First-principles data

Co3NiSi4 in R3, -1.5% uniaxial strain along [1-100] / SevenNet-0 (machine-learned potential) / energy relative to the unstrained cell 1.677 meV/atom / uniaxial stress, positive in tension -3.286 GPa
GeSi5 in P3m1 / GFN1-xTB (tight binding) / elastic constant C44 39.21 GPa / Poisson's ratio (Hill average) 0.274 / Vickers hardness (empirical estimate) 6.678 GPa / longitudinal speed of sound in a polycrystal 7.332 km/s / transverse speed of sound in a polycrystal 4.092 km/s / elastic Debye temperature 481.7 K
silicon diselenide in P4_2/mnm / PET-OMat-S+D3(BJ) (machine-learned potential) / volume 20.9 Å³ per atom; vs measured: SiSe2 (Ibam): volume = 28.25 Å³/atom (diffraction)
aluminum nitride in F-43m, +1.6% uniaxial strain along [111] / GW (G0W0@PBE) / theoretical smallest direct gap 5.398 eV; vs measured: AlN (F-43m): smallest direct gap = 5.93 eV (film, spectroscopic ellipsometry)
LiAgGa2S4 in I-42m, +1.2% biaxial strain in the (001) plane / PET-OMat-S+D3(BJ) (machine-learned potential) / volume 20.4 Å³ per atom
YAl2BSb4 in P3m1, on the lattice of ScAl2BSb4 / DFT-PBE / mean distance to the nearest neighbour 2.558 Å / mean distance from the Y site to its 4 nearest neighbours 2.925 Å
orthorhombic calcium titanate, -1% uniaxial strain along [001] / PET-MAD-S 1.6 (machine-learned potential) / volume 11.1 Å³ per atom; vs measured: unstrained CaTiO3 (Pnma): volume = 11.17 Å³/atom (diffraction)
zinc metavanadate in C2, +1.5% biaxial strain in the (001) plane / DFT-PBEsol (remark: doubtful: the k-points may have missed a band edge, or a crossing of bands) / electron effective mass 4.09 electron masses
Re3B in Cmcm, +2% uniaxial strain along [100], other dimensions held / PET-OMat-S (machine-learned potential) / energy relative to the unstrained cell 7.919 meV/atom / uniaxial stress, positive in tension 9.859 GPa
Nb2CN in R-3m, +1.6% uniaxial strain along [0001], other dimensions held / DFT-PBEsol / theoretical band gap 0.00 eV
ordered In0.75Ga0.25P in P-43m, on the lattice of In3GaAs4 / PET-OMAD-S (machine-learned potential) / bulk modulus 40 GPa
PbSiGe2 in Pmm2 / DFT (LDA) / formation energy 0.23 eV per atom
strontium metavanadate in Fm-3m / DFT (r2SCAN) (remark: doubtful: the gap is so narrow that the bands may be inverted) / electron effective mass 0.31 electron masses
Cd2ZnTe3 in I-4m2, -1% uniaxial strain along [001] / bond-order (force field) (remark: without LO-TO splitting) / highest zone-center phonon 235 cm⁻¹
TiZr2S6, nanosheet, -2.4% uniaxial strain in its plane, at right angles to a shortest lattice vector / HSE03 / ionization energy 6.39 eV
MgLi in Pm-3m, on the lattice of MgAg / DFT-PBEsol / density of states within about 0.2 eV of the Fermi level 0.393 states/eV per atom / mean Fermi velocity 9.278 10⁵ m/s / shear modulus (Hill average) 22.60 GPa / Young's modulus (Hill average) 57.00 GPa / elastic constant C11 55.03 GPa / elastic constant C12 32.14 GPa